Calculated properties

TiCoCu2 (space group Pmmm), +1.5% uniaxial strain along [100] by SCAN (remark: doubtful) → D(E) averaged from about 0.2 eV below to about 0.2 eV above EF 0.602 states/eV per atom, average band velocity magnitude at EF 3.410 10⁵ m/s, spin polarization ratio near the Fermi energy -39.74 %, highest spin magnetic moment among all atomic sites 1.553 μ_B
InSbTe3 (space group Cm) by PBE+D3(BJ) → mean atomic volume 31 Å³/atom
AgW6 (space group Fmmm), -1.6% isotropic strain within the (100) plane by GGA-PBE → D(E) averaged from about 0.2 eV below to about 0.2 eV above EF 0.513 states/eV per atom, mean in-plane normal stress in the tension-positive convention -6.242 GPa
Hg4SeTe3 (space group P-43m) by r²SCAN (remark: without LO-TO splitting) → ω_max(Γ) 145 cm-1
BST50 (space group Fm-3m), -2.4% isotropic strain within the (001) plane by rigid-ion Morse (force field) → energy relative to the unstrained structure 11.17 meV/atom, mean in-plane normal stress in the tension-positive convention -6.217 GPa
Br4CdZn, freestanding sheet by GGA-PBEsol → CBM depth below vacuum 4.0 eV
HgPb6Te8Zn (space group P2/m) by GGA-PBEsol (remark: doubtful: it includes the strain energy of another functional's geometry) → ΔHf -0.3 eV atom⁻¹
In8WSSe6 (space group P3m1) by SevenNet-0 (machine-learned potential) (remark: doubtful: it includes the strain energy of another functional's geometry) → ΔHf -0.2 eV atom⁻¹
Mo2NbS8W (space group Imm2), (010)-plane biaxial strain: +1%, cell clamped out of plane by vdW-DF → theoretical electronic band gap 0.0 eV
Mo3Se2Te6W (space group Pm), +1% isotropic strain within the (001) plane by HSE06@PBE → theoretical minimum vertical band gap 1.329 eV
BaPbS6Ti2 (space group P4/mmm) by GGA-PBEsol → a-axis length 4.740 Å, lattice parameter c 9.435 Å, crystal density 4.955 g/cm3, mean nearest-neighbour (NN) spacing 2.553 Å
Al3AsP2 (space group Pmm2), shear strain of +2.4% between the [001] and [100] directions by GGA-PBE → lowest zone-center optical phonon frequency (negative if imaginary) 75.75 cm-1
nantokite (copper(I) chloride), +0.75% isotropic strain within the (110) plane by GGA-PBE (remark: without LO-TO splitting) → ω_max(Γ) 133 cm-1; vs measured: unstrained CuCl (F-43m): highest zone-centre phonon = 173 cm⁻¹ (single crystal, 80 K, Raman)
As4Li7Nb (space group C2/c) by GGA-PBEsol (remark: doubtful) → directionally averaged hole effective mass (harmonic mean) 0.927 m₀
GaLi2SbZn2 (space group Pm), (001)-plane biaxial strain: -3.6%, cell clamped out of plane by GGA-PBE → D(E) averaged from about 0.4 eV below to about 0.4 eV above EF 0.154 states/eV per atom, energy relative to the unstrained structure 21.16 meV/atom, mean in-plane normal stress in the tension-positive convention -5.533 GPa
Cd2PtZn (space group P4/mmm), -1.2% isotropic strain within the (001) plane by rev-vdW-DF2 → D(E) averaged from about 0.2 eV below to about 0.2 eV above EF 0.341 states/eV per atom, average band velocity magnitude at EF 9.734 10⁵ m/s
Co2PtSi2V (space group P2_1/m) by SevenNet-l3i5 (machine-learned potential) → ΔHf -0.6 eV atom⁻¹
W2IrCu (space group Pmm2) by GGA-PBE → νH 0.329, polycrystalline longitudinal sound velocity 4.930 km/s, transverse elastic wave velocity in the polycrystal 2.491 km/s, ΘD (elastic) 339.6 K
MoSb (space group P-6m2) by LDA → lowest zone-center optical phonon frequency (negative if imaginary) 241.1 cm-1
orthorhombic cesium lead bromide (space group Pnma) by r²SCAN → directionally averaged hole effective mass (harmonic mean) 1.576 m₀; vs measured: hole mass = 0.24 m_e (single crystal, angle-resolved photoelectron spectroscopy)
cubic perovskite KMnF3 (space group Pm-3m), +2% biaxial strain in the (001) plane, other dimensions held by BLYP → highest spin magnetic moment among all atomic sites 4.489 μ_B; vs measured: unstrained KMnF3 (perovskite, Pm-3m): ordered moment = 5 μB (for Mn)
Pb2Pd (space group I4/mcm), under 1 GPa pressure by GGA-PBE → mean atomic volume 25 Å³/atom; vs measured: Pb2Pd (I4/mcm) at ambient pressure: volume = 22.95 Å³/atom (diffraction)
Ti2ZrCN2 (space group I4/mmm), -3% biaxial strain in the (110) plane by r²SCAN → D(E) averaged from about 0.2 eV below to about 0.2 eV above EF 0.351 states/eV per atom, energy relative to the unstrained structure 42.46 meV/atom, mean in-plane normal stress in the tension-positive convention -22.46 GPa
GeSiCSn (space group R3m) by vdW-DF-cx (remark: doubtful: it includes the strain energy of another functional's geometry) → ΔHf 0.2 eV atom⁻¹
S7SeSn4 (space group R3m) by GGA-PBE → a-axis length 7.533 Å, lattice parameter c 18.22 Å, crystal density 4.329 g/cm3, mean nearest-neighbour (NN) spacing 2.612 Å, minimum distance from S to its nearest neighbors 2.601 Å, maximum distance from S to its first-shell neighbors 2.613 Å
gallium telluride, freestanding sheet, biaxially strained in plane by +0.5% by LDA → electron effective mass m* 0.28 m₀
NTiW (space group P3m1), uniaxial [0001] strain of +3% by revTPSS → theoretical electronic band gap 0.0 eV
LiAsP3O10H (space group C2) by r²SCAN → electron effective mass m* 0.85 m₀
MoSTe (space group R3m), uniaxial [1-100] strain of +1% by r2SCAN+D3(BJ) → mean atomic volume 21 Å³/atom
h-BN (space group P63/mmc), -1.5% biaxial strain in the (0001) plane by LDA → electron effective mass m* 0.51 m₀
Ti3Pb (space group P63/mmc), on the lattice of Ti3Sn by optB88-vdW → D(E) averaged from about 0.2 eV below to about 0.2 eV above EF 1.134 states/eV per atom
cobalt monogermanide (space group F-43m) by GGA-PBEsol → crystal density 6.255 g/cm3, mean nearest-neighbour (NN) spacing 2.247 Å, a-axis length 5.189 Å, shortest Co nearest-neighbor distance 2.247 Å; vs measured: CoGe (Ni3Sn4 type, C2/m): density = 8.24 g/cm³ (pycnometric)